Compound	Space group	System	Method	Remark	Result	measured
monoclinic ordered Cs2PtSTe0.5Se0.5	Cm, monoclinic	-	PET-OMAD-S (machine-learned potential)	-	V/N 31 Å³/atom	-
monoclinic Cu2CdSiSeTe3	Cm, monoclinic	-	r²SCAN0+SOC	-	V/N 26 Å³/atom	-
tetragonal ZrS	P4/nmm, tetragonal	biaxially strained by -1.6% in the (110) plane	rSCAN	-	V/N 17 Å³/atom	unstrained ZrS (P4/nmm): volume 19.88 Å³/atom (diffraction)
CsMg4PAs2	P4/mmm	-1% biaxial strain in the (100) plane	PBEsol	-	calculated minimum direct band gap 1.130 eV	-
orthorhombic InBPSb	Pmm2, orthorhombic	-	PET-OMAD-S (machine-learned potential)	-	V/N 21 Å³/atom	-
monoclinic SrCoS2O8	C2/m, monoclinic	in the BaCoS2O8 lattice	PBEsol	-	maximum site-projected spin moment 2.554 μ_B	-
triclinic LaLu5WO12	P1, triclinic	-	PBEsol	-	static relative permittivity 25	-
monoclinic CaSnN2O8	C2/m, monoclinic	-	MACE-MPA-0 (machine-learned potential)	doubtful: the cell is unstable against strain in DFT	incompressibility 83 GPa	-
K2ScTlI6	R3	-	PET-OMAD-S (machine-learned potential)	-	V/N 43 Å³/atom	-
CsSiS3	P-1	-	HSE06	-	calculated minimum direct band gap 3.517 eV	-
trigonal TaW4Ru	P-3m1, trigonal	-	r2SCAN	-	DOS within ~0.2 eV of EF 0.703 states/eV per atom; free-carrier plasma energy averaged over all directions 4.555 eV; in-plane Drude plasma frequency 4.169 eV; c-axis Drude plasma frequency 5.242 eV; direction-averaged ρλ 10.41 10⁻¹⁶ Ω m²; in-plane ρλ product 12.35 10⁻¹⁶ Ω m²	-
tetragonal Ta2Mo3	I4/mmm, tetragonal	-	EAM (force field)	-	frequency of the lowest Γ-point optical mode (negative values denote imaginary frequencies) 91.35 cm-1	-
orthorhombic Ti2GaGe3	Amm2, orthorhombic	biaxially strained by +0.8% in the (001) plane	PBEsol	-	frequency of the lowest Γ-point optical mode (negative values denote imaginary frequencies) 102.1 cm-1	-
Ti2Os	P-3m1	-	LDA	doubtful	E_f -0.5 eV per atom	-
tetragonal Sr2CoAuN	P4/mmm, tetragonal	-	HSE06	-	frequency of the lowest Γ-point optical mode (negative values denote imaginary frequencies) 49.67 cm-1	-
MnTe	P42/mnm	-	HSE06	not the ground state	calculated Eg 2.0 eV	MnTe (P63/mmc): band gap 1.27 eV